Computed values

When PbCdS2 (I4/mcm, no. 140) (pressurized to 1.5 GPa) is calculated with GGA-PBE (remark: doubtful: the gap is so narrow that the bands may be crossed or inverted), the calculated smallest direct gap is 0.126 eV.

When GaAl2N3 (Cm, no. 8) (Cm chemical order, 39% hetero-pairs) is calculated with PET-MAD-S 1.6 (machine-learned potential), the volume is 11 Å³/atom.

When Au2Cu2In3Sn (Pmm2, no. 25) is calculated with r²SCAN, the volume is 20 Å³/atom.

When GeY2Sb2Te7 (P3m1) (on the lattice of GeBi2Sb2Te7) is calculated with LDA, the calculated smallest direct gap is 0.543 eV.

We ran GGA-PBEsol on CoNiSi4 (R-3m, no. 166) ((0001) biaxial strain, ε∥ = +3%, ε⊥ = 0) and found that its mean distance to the nearest neighbour is 2.325 Å, its shortest distance from Si to its first shell of neighbours is 2.293 Å and its longest distance from Si to its first shell of neighbours is 2.744 Å.

When SnGe3Te4 (Pm, no. 6) is calculated with rev-vdW-DF2, the volume is 29 Å³/atom.

We ran SevenNet-0 (machine-learned potential) on Sn2PbSi5 (P-42m, no. 111) (in the unit cell of Sn2GeSi5) and found that its bulk modulus is 85 GPa.

We ran r²SCAN on zinc-blende InAs (F-43m) (+0.75% biaxial strain in the (110) plane) (remark: without LO-TO splitting) and found that its highest zone-center phonon is 207 cm-1. In the lab, unstrained InAs (F-43m) shows a highest zone-centre phonon of 215 cm⁻¹ (polycrystal, far-infrared reflectivity).

We ran GGA-PBEsol on VZr2N3 (I4/mmm, no. 139) (in the unit cell of HfZr2N3) and found that its magnetic moment is 0.3 μB/atom.

When Na3ClI2 (P-3m1) is calculated with SevenNet-0 (machine-learned potential) (remark: without LO-TO splitting), the highest zone-center phonon is 167 cm-1.

We ran GGA-PBE on antiperovskite Ni2Fe2N (P4/mmm, no. 123) and found that its magnetic moment is 1.2 μB/atom.

When anatase TiO2 (I41/amd) is calculated with r²SCAN, the density is 3.858 g/cm³, the mean distance to the nearest neighbour is 1.937 Å, the lattice constant a is 3.786 Å, the lattice constant c is 9.591 Å and the mean distance from the Ti site to its 6 nearest neighbours is 1.954 Å. When it is measured, the density is 3895 kg/m³, or 3.895 g/cm³ (anatase, theoretical (X-ray) density) and a = 3.785, c = 9.513 Å (anatase, powder, diffraction database).

When a 2D slab of WMoS4 (biaxial strain ε∥ = +1.5%) is calculated with LDA (remark: without LO-TO splitting), the highest zone-center phonon is 458 cm-1.

We ran revPBE on fcc Ni and found that its bulk modulus is 182 GPa. Experimentally, it has a bulk modulus of 186 GPa (fcc).

We ran GGA-PBEsol on Ta3C2 (P6_3/mmc, no. 194) and found that its volume is 13 Å³/atom.

When SnGe2Se3 (Cm, no. 8) is calculated with GGA-PBE, the lattice constant a is 18.05 Å, the lattice constant b is 4.066 Å, the lattice constant c is 4.234 Å, the density is 5.449 g/cm³, the mean distance to the nearest neighbour is 2.692 Å and the β of the conventional cell is 100.9 °.

We ran GGA-PBE on WTiN2 (P3m1, no. 156) (in the unit cell of WMoN2) and found that its mean distance to the nearest neighbour is 2.154 Å and its mean distance from the Ti site to its 6 nearest neighbours is 2.188 Å.

When rock-salt CaS (Fm-3m) is calculated with optB88-vdW, the calculated band gap is 2.4 eV. Measurements on CaS (Fm-3m) find a band gap of 4.4 eV.

When MgZn4O5 (Imm2, no. 44) is calculated with GGA-PBEsol, the volume is 12 Å³/atom.

When FeCoNi6 (P4/mmm) is calculated with GGA-PBE, the density is 8.796 g/cm³, the mean distance to the nearest neighbour is 2.494 Å, the lattice constant a is 3.529 Å, the lattice constant c is 7.078 Å and the mean distance from the Fe site to its 12 nearest neighbours is 2.501 Å.

We ran GGA-PBE on Mg3N2O8 (P2_1/c, no. 14) (+1% uniaxial strain parallel to [001]) and found that its energy relative to the unstrained cell is 0.267 meV/atom and its uniaxial stress, positive in tension is 1.135 GPa.

When Fe9Pt2Pd (P4/mmm, no. 123) is calculated with EAM (force field), the lowest optical phonon at the zone centre (negative if imaginary) is 73.26 cm⁻¹.

We ran GGA-PBEsol on a sheet of GaSe (+2.25% biaxial strain in its plane) and found that its ionization potential is 5.8 eV.

When a 2D slab of GaTe (in the unit cell of GaSe) is calculated with PBEsol+D3, the ionization potential is 4.3 eV.